DFT results

MoTaCN [P4/mmm] | PBEsol | average volume per atom 10 Å³/atom
Ti2CSn MAX phase [P63/mmc] | PET-OMat-S (machine-learned potential) | average volume per atom 15 Å³/atom
AlB2-type MgB2, uniaxially strained by -1% along [11-20] | PBEsol | average volume per atom 9 Å³/atom; vs observed: unstrained MgB2 (P6/mmm): volume 9.68 Å³/atom (diffraction)
BaAgAs [P63/mmc] | PBEsol | average volume per atom 27 Å³/atom; vs observed: volume 27.32 Å³/atom (diffraction)
wurtzite BeS | r2SCAN | average volume per atom 14 Å³/atom
BeZnS2 [P-4m2] | PET-OMAD-S (machine-learned potential) | average volume per atom 17 Å³/atom
Ni2AgSi [Fm-3m] | PBEsol | average volume per atom 12 Å³/atom
defect chalcopyrite ZnGa2Te4 | PBEsol | average volume per atom 30 Å³/atom
ordered Hg0.5Zn0.5Te [P-4m2] | LDA | average volume per atom 30 Å³/atom
cubic Laves phase HfZn2, +1.6% (001) biaxial strain | revPBE | average volume per atom 17 Å³/atom; vs observed: unstrained HfZn2 (Fd-3m): volume 16.34 Å³/atom (diffraction)
ε-ZrH2 [I4/mmm] | PET-OMAD-S (machine-learned potential) | average volume per atom 9 Å³/atom; vs observed: volume 9.25 Å³/atom (diffraction)
YGa2 [P6/mmm], external pressure of 4 GPa | PET-OMat-S (machine-learned potential) | average volume per atom 20 Å³/atom; vs observed: YGa2 (P6/mmm) at ambient pressure: volume 21.10 Å³/atom (diffraction)